Simulation summary

Q: What does DD-RSH-CAM give for HfW2O8 (space group P-3m1, trigonal)?
A: The calculated smallest direct gap is 6.637 eV.

Task: estimate the PBEsol result for Mg3Al2O6 (space group R3m, rhombohedral).
Answer: calculated smallest direct gap 3.639 eV

Q: What does LDA give for rock-salt LiCl?
A: The calculated smallest direct gap is 6.600 eV.
Experimentally, LiCl (Fm-3m) has a band gap of 9.4 eV.

Task: estimate the HSE06+D3 result for C2H8Cl2N4Te2Zn (space group P-1, triclinic).
Answer: calculated smallest direct gap 3.828 eV